First-principles data

RbPH2 (space group P21/m) by r2SCAN -> ρ 2.14 g cm⁻³, energy above the convex hull of competing phases -50 meV/atom, cohesive energy E_c 2.56 eV atom⁻¹
NaCd4P3 (space group R-3m) by DD-RSH-CAM with spin-orbit coupling -> theoretical VBM–CBM gap 0.6 eV; vs measured: NaCd4P3 (R-3m): band gap = 1.0 eV (nanostructure, diffuse reflectance)
Tb3Ta2B10 (space group P6/mmm) by PBE -> B_0 212 GPa
CaY2H4 (space group R-3m) by r2SCAN -> E_form -0.6 eV atom⁻¹
Nd2Te3 (space group Pnma) by HSEsol -> ρ 7.06 g cm⁻³, energy above the convex hull of competing phases -72 meV/atom; vs measured: density = 6.94 g/cm³ (orthorhombic)
ZrOS (space group Pmmn) by PBE -> ρ 3.60 g cm⁻³, energy above the convex hull of competing phases 156 meV/atom, cohesive energy E_c 6.48 eV atom⁻¹; vs measured: ZrOS (phase not stated): density = 4.87 g/cm³
LiVN2 (space group Pna21) by PBEsol, harmonic -> lowest zone-centre optic phonon wavenumber calculated with PBEsol (negative when imaginary) 162 1/cm, PBEsol maximum zone-center phonon frequency without the nonanalytic term 911 1/cm, PBEsol-calculated frequency of the lowest-lying cell-doubling phonon (negative for an unstable mode) 101 1/cm, largest imaginary phonon frequency from PBEsol (shown as negative, 0 if none) 0 1/cm, highest phonon frequency calculated with PBEsol 934 1/cm, mean vibrational frequency calculated with the PBEsol functional 426 1/cm
FeF2 (space group C2/m) by r2SCAN+U -> mean atomic volume 13 Å^3/atom; vs measured: FeF2 (P42/mnm): volume = 12.16 Å³/atom (diffraction)
CaTiN2 (space group Pmmn) by r2SCAN -> ρ 3.61 g cm⁻³, energy above the convex hull of competing phases -93 meV/atom, cohesive energy E_c 5.73 eV atom⁻¹
RbAlF4 (space group I4/mcm) by r2SCAN+rVV10 -> B_0 59 GPa
SrLuAgTe3 (space group Cmcm) by r2SCAN -> mean atomic volume 30 Å^3/atom
Cr3TeBr7 (space group P3m1) by r2SCAN+U -> E_form -0.9 eV atom⁻¹
Cs2CaSiTe4 (space group I-42m) by r2SCAN+rVV10 -> ρ 4.46 g cm⁻³, cohesive energy E_c 3.38 eV atom⁻¹
Hg2PBrCl (space group C2/m) by r2SCAN -> net spin moment 0.0 μ_B/atom
LaY2Ge6 (space group P-4m2), compare: mixture by LDA against the same mixture -> LDA energy relative to the mixture of competing phases 27 meV/atom
NaNO2 (space group Imm2) by HSE06 -> theoretical VBM–CBM gap 4.4 eV; vs measured: optical gap = 3.14 eV (single crystal, 298 K, approximate, optical absorption edge)